Simulation summary

Calculations on YAlN2 (space group P3m1) (at 6 GPa) with DFT-PBEsol yield a calculated lowest direct band-gap energy E_dir of 2.625 eV.
With WC, we obtain for hcp ruthenium metal a D(E) averaged from about 0.2 eV below to about 0.2 eV above EF of 0.766 states/eV per atom and an average vF of 7.013 10⁵ m/s.
Calculations on cubic zinc(II) sulfide with optB88-vdW yield a mh* (harmonic average over directions) of 0.358 m₀. When it is measured, the hole mass is 0.59 m_e (zincblende, 300 K).
Calculations on GaAlP2 (space group P3m1) (+2% biaxial strain in the (0001) plane) with rev-vdW-DF2 yield an E(ε) − E(0) of 9.253 meV per atom and an average in-plane normal stress (+ tensile, − compressive) of 3.557 GPa.
Calculations on fluorite-type strontium difluoride with HSE06@PBE yield a calculated lowest direct band-gap energy E_dir of 9.174 eV.
With rSCAN, we obtain for ordered Sr0.5Ca0.5O (space group P4/mmm, #123) a calculated band gap of 3.80 eV.
Calculations on β-cristobalite silicon dioxide (space group I-42d, #122) with MACE-MPA-0 (machine-learned potential) yield a mean atomic volume of 15.8 Å³/atom. When SiO2 (P3121) is measured, the volume is 12.56 Å³/atom (diffraction).
Calculations on α-thallium metal with optB88-vdW yield a mean atomic volume of 31.7 Å³/atom. Experiment gives Tl (P63/mmc) a volume of 28.04 Å³/atom (5 K, diffraction).
With DFT-PBEsol, we obtain for c-boron monoarsenide a density of 5.232 g/cm3, a mean nearest-neighbour (NN) spacing of 2.067 Å, a unit-cell parameter a of 4.775 Å and a mean B-site bond distance (CN = 4) of 2.067 Å. When it is measured, the density is 5.22 g/cm³ and a = 4.777 Å.
Calculations on MoRuCo2 (space group P4/mmm, #123) (keeping the TaRuCo2 lattice) with SevenNet-l3i5 (machine-learned potential) (remark: without LO-TO splitting) yield a highest-frequency Γ mode without LO–TO splitting of 209 1/cm.
Calculations on CuAu-I ordered In0.5Ga0.5As with DFT (r2SCAN) yield a mean atomic volume of 25.6 Å³/atom.
With DFT-PBEsol, we obtain for RuSe2 (space group Pa-3) (at 3 GPa) (remark: without LO-TO splitting) a highest-frequency Γ mode without LO–TO splitting of 292 1/cm.
With DFT (LDA), we obtain for HfMoC (space group P3m1, #156) an E_f of -0.47 eV/atom.
With PET-OMAD-S (machine-learned potential), we obtain for cobalt arsenic sulfide (space group P213, #198) a mean atomic volume of 13.9 Å³/atom. In the lab, CoAsS (Pca21) shows a volume of 14.49 Å³/atom (diffraction).
Calculations on cubic gallium(III) antimonide (external pressure of 2 GPa) with DFT (LDA) yield a mean atomic volume of 26.8 Å³/atom.
With DFT-PBEsol, we obtain for TiNb2N3 (space group P-6m2, #187) a K0 of 315 GPa.